{"compound": "MoTe2", "system": "freestanding sheet, ε_biax = +0.5% in plane", "method": "PBE", "remark": "without LO-TO splitting", "highest-frequency Γ mode without LO–TO splitting [cm⁻¹]": 280}
{"compound": "ordered W0.5Mo0.5S2", "space_group": "Pmma", "method": "r2SCAN+rVV10", "electron effective mass m* [m₀]": 0.63}
{"compound": "GeSi7C8", "space_group": "P3m1", "method": "PBE", "ΔE_f [eV atom⁻¹]": -0.18}
{"compound": "xenotime-type ScPO4", "lab value": "volume 10.43 Å³/atom (diffraction)", "method": "LDA", "V/N [A^3/atom]": 10.1}
{"compound": "hexagonal InGaO3", "system": "uniaxial [0001] strain of +1.5%", "method": "r2SCAN+rVV10", "electron effective mass m* [m₀]": 0.21}
{"compound": "beta-In2Se3", "space_group": "R-3m", "lab value": "a = 4.025, c = 28.762 Å (α (rhombohedral, R)); In2Se3 (orthorhombic): density 5.67 g/cm³", "method": "PBE+D3(BJ)", "mass per unit volume [g/cm³]": 6.246, "mean NN distance [Å]": 2.720, "unit-cell parameter a [Å]": 3.976, "cell length c [Å]": 27.18, "average distance from the In site to its 6 nearest neighbors [Å]": 2.804}
{"compound": "Ta2P3", "space_group": "Pnma", "method": "PBEsol", "density of electronic states g(E) within roughly 0.4 eV on either side of the Fermi level [states/eV per atom]": 0.426}
{"compound": "GeSi3O8", "space_group": "C2", "system": "-1.2% biaxial strain in the (001) plane", "method": "r2SCAN", "electron effective mass m* [m₀]": 0.57}
{"compound": "hexagonal La2O2S", "system": "under biaxial strain of +1.2% in the (11-20) plane", "lab value": "La2O2S (A-type rare earth oxide, P-3m1): a = 4.051, c = 6.943 Å; unstrained La2O2S (P-3m1): density 5.77 g/cm³", "method": "PBEsol", "unit-cell parameter a [Å]": 4.041, "cell length c [Å]": 6.954, "mass per unit volume [g/cm³]": 5.837, "mean NN distance [Å]": 2.525, "shortest S–X distance (X in the first shell) [Å]": 3.021, "distance from sulfur to the furthest atom in its first coordination sphere [Å]": 3.052}
{"compound": "ordered NaMnP0.25As0.75", "space_group": "P4mm", "system": "under biaxial strain of +0.8% in the (100) plane", "method": "PBEsol", "maximum atom-resolved spin moment [μ_B]": 3.304, "total energy per atom referenced to zero strain [meV per atom]": 0.630, "⟨σ_∥⟩ (tension positive) [GPa]": 0.770}
{"compound": "ordered Sc0.5In0.5N", "space_group": "P4/mmm", "method": "PBEsol", "mass per unit volume [g/cm³]": 6.529, "mean NN distance [Å]": 2.277}
{"compound": "NbWSe4", "space_group": "P-6m2", "method": "LDA (VWN)", "density of electronic states g(E) within roughly 0.2 eV on either side of the Fermi level [states/eV per atom]": 0.484}
{"compound": "NbWS4", "space_group": "Cm", "system": "-1.5% uniaxial strain along [010]", "method": "optB88-vdW", "density of electronic states g(E) within roughly 0.2 eV on either side of the Fermi level [states/eV per atom]": 0.507, "total energy per atom referenced to zero strain [meV per atom]": 2.657, "uniaxial stress σ (positive in tension) [GPa]": -3.008}
{"compound": "chalcopyrite-type ZnSnP2", "lab value": "band gap 1.66 eV", "method": "HSEsol", "calculated minimum vertical band gap [eV]": 1.439}
{"compound": "Ni3Cu5", "space_group": "P2/m", "system": "under biaxial strain of +1.5% in the (010) plane", "method": "PBEsol", "remark": "doubtful", "density of electronic states g(E) within roughly 0.2 eV on either side of the Fermi level [states/eV per atom]": 0.879}
{"compound": "ordered CdSe0.75Te0.25", "space_group": "Cm", "system": "under +2.25% shear between [010] and [100]", "method": "PBEsol", "remark": "doubtful: the gap is so narrow that the bands may be inverted", "electron effective mass m* [m₀]": 0.04}